DFT results

Formula; Space group; System; Theory; Remark; Result; measured
Ca2Pd3Si; R-3m; Ga substituting for Si, 1 in 4; PBEsol; -; density of states N(E) averaged over approximately E_F ± 0.4 eV 0.354 states/eV per atom; -
Al4In4Se7S; Pm, monoclinic; -; LDA; -; calculated energy band gap 0.96 eV; -
In2Ga4As3Sb3; P31m; Al substituting for In, 1 in 6; HSE06; -; ΔE_sub -0.25 eV; -
Ru4Ir3RhCo2 intermetallic; C2, monoclinic; -; PBEsol; -; volume 13.0 Å³ per atom; -
zirconium titanium molybdenum nitride (Zr2TiMo3N6); P312, trigonal; oxygen dopant on a nitrogen site, 1 in every 18 substituted; GAM; doubtful: the cells may differ in a second way, such as a distortion that only some of them made, so their differences needn't come from the stated change; density of states N(E) averaged over approximately E_F ± 0.4 eV 0.349 states/eV per atom; -
SnZnCrSe4; Imma; Ga substituting for Sn, 1 in 4; MACE-MPA-0 (machine-learned potential); -; ΔE_sub -0.49 eV; -
W2SeTe3; Cm, monoclinic; free-standing 2D crystal, 1-layer; r2SCAN+SOC; -; calculated minimum direct band gap 0.969 eV; -
Mg2AuIn intermetallic; P4/mmm, tetragonal; -; PBEsol; -; density of states N(E) averaged over approximately E_F ± 0.4 eV 0.348 states/eV per atom; -
Sr2Cu; C2/m; (010) surface, 6.4 Å film; r2SCAN; -; "average nearest-neighbour interatomic distance 2.886 Å; slab thickness between the outermost nuclei 4.399 Å; shortest nearest-neighbor distance 2.411 Å"; -
strontium calcium tin oxide (SrCa3Sn2O8); Amm2, orthorhombic; -; PBEsol; doubtful; orientationally averaged effective hole mass (harmonic average) 1.258 m₀; -
NiUSrBaO6; F-43m, cubic; -; PBEsol; doubtful; heat of formation -2.65 eV/atom; -
barium cobalt fluoride (BaCoF6); R-3m, rhombohedral; neutral cobalt-site vacancy, 32 atoms per supercell; r2SCAN; -; "mean radial displacement of the defect's first coordination shell (positive outward) 0.269 Å; greatest distance moved by any host atom 0.275 Å"; -
WRhPt; Imm2; (010) surface, 9.7 Å film; PET-OMat-S (machine-learned potential); -; γ_surf 2.95 J m⁻²; -
MnFeAl2 intermetallic; I-4m2, tetragonal; neutral iron-on-manganese antisite defect, 36 atoms per supercell; r2SCAN; -; "mean radial displacement of the defect's first coordination shell (positive outward) -0.008 Å; greatest distance moved by any host atom 0.035 Å"; -
magnesium tin oxide (MgSnO2); Aem2, orthorhombic; neutral copper interstitial defect, 32 atoms per supercell; HSE06+D3(BJ); -; "calculated largest E_g near the Fermi energy 1.099 eV; calculated HOMO-LUMO energy gap ΔE_HL 0.000 eV"; -
molybdenum selenide (Mo3Se4); R-3, rhombohedral; iodine dopant on a selenium site (3-fold site), 1 in every 16 substituted; r2SCAN; -; ΔE_sub 0.02 eV; -
lanthanum arsenide (LaAs2); P21/c, monoclinic; (001) surface plane, 15.2 Å thick film; LDA; -; γ_surf 1.15 J m⁻²; -
zirconium titanium sulfide (Zr3TiS8); R-3m, rhombohedral; free-standing 2D crystal, 1-layer; HSE06+D3; -; CBM depth below vacuum 5.37 eV; -
AuSn2 intermetallic; C2/c, monoclinic; (001) surface plane, 8.6 Å thick film; r2SCAN; -; γ_surf 0.56 J m⁻²; -
corundum-type Ti2O3; R-3c, rhombohedral; fluorine dopant on an oxygen site, 16.7% F-doped; r2SCAN; -; "a-axis lattice constant 5.144 Å; lattice constant c 13.85 Å; average nearest-neighbor distance at the 4-coordinate dopant site 2.260 Å; ΔV_atom/V_atom 2.044 %"; -
HgCdSSe; Pmn21, orthorhombic; neutral mercury-on-cadmium antisite defect, 32 atoms per supercell; r2SCAN; -; "calculated largest E_g near the Fermi energy 0.280 eV; calculated HOMO-LUMO energy gap ΔE_HL 0.280 eV"; -
SrMgAgAl2 intermetallic; Imm2, orthorhombic; (010) surface plane, 9.0 Å thick film; AM05; -; work function φ 2.69 eV; -
calcium molybdenum oxide (CaMoO4); I41/amd, tetragonal; niobium dopant on a molybdenum site, 1 in every 6 substituted; HSE06; -; ΔE_sub 1.16 eV; -
IrNi3CuAl5 intermetallic; P4mm, tetragonal; (110) surface plane, 4.1 Å thick film; LDA; doubtful: it includes the strain energy of another functional's geometry; γ_surf 2.12 J m⁻²; -
La2C2O; C2/c, monoclinic; -; PBEsol; without LO-TO splitting; highest Γ-point phonon frequency 1506 cm⁻¹; -
Cu2Sb-type MnAlGe; P4/nmm; -; r2SCAN; -; volume 14.8 Å³ per atom; volume = 15.15 Å³/atom (diffraction)
B2 RuTi; Pm-3m, cubic; strontium dopant on a titanium site, 1 in every 16 substituted; HSE06; doubtful: it includes the strain energy of another functional's geometry; ΔE_sub 5.52 eV; -
SiC2N4; Pn-3m; W substituting for Si, 1 in 8; r2SCAN; -; "total spin moment m_s of the cell 2 μB; largest local spin magnetic moment μ_spin 0.748 μB"; -
La2Pt6Zn intermetallic; -; (0001) slab, ≈12-Å-thick layer with the outermost Pt substituted by Ni, indices in the ordered crystal's lattice basis; r2SCAN; -; density of states N(E) averaged over approximately E_F ± 0.2 eV 0.307 states/eV per atom; -
copper tin phosphide (Cu2SnP2); P-3m1, trigonal; (10-11) surface plane, 8.8 Å thick film; HSE06; -; calculated energy band gap 0.00 eV; -
hafnium nickel silicide (HfNi2Si2); I4/mmm, tetragonal; (100) surface plane, 5.6 Å thick film; r2SCAN; -; calculated energy band gap 0.00 eV; -
LaNi2Ga intermetallic; P63/mmc, hexagonal; -; PBEsol; without LO-TO splitting; highest Γ-point phonon frequency 250 cm⁻¹; -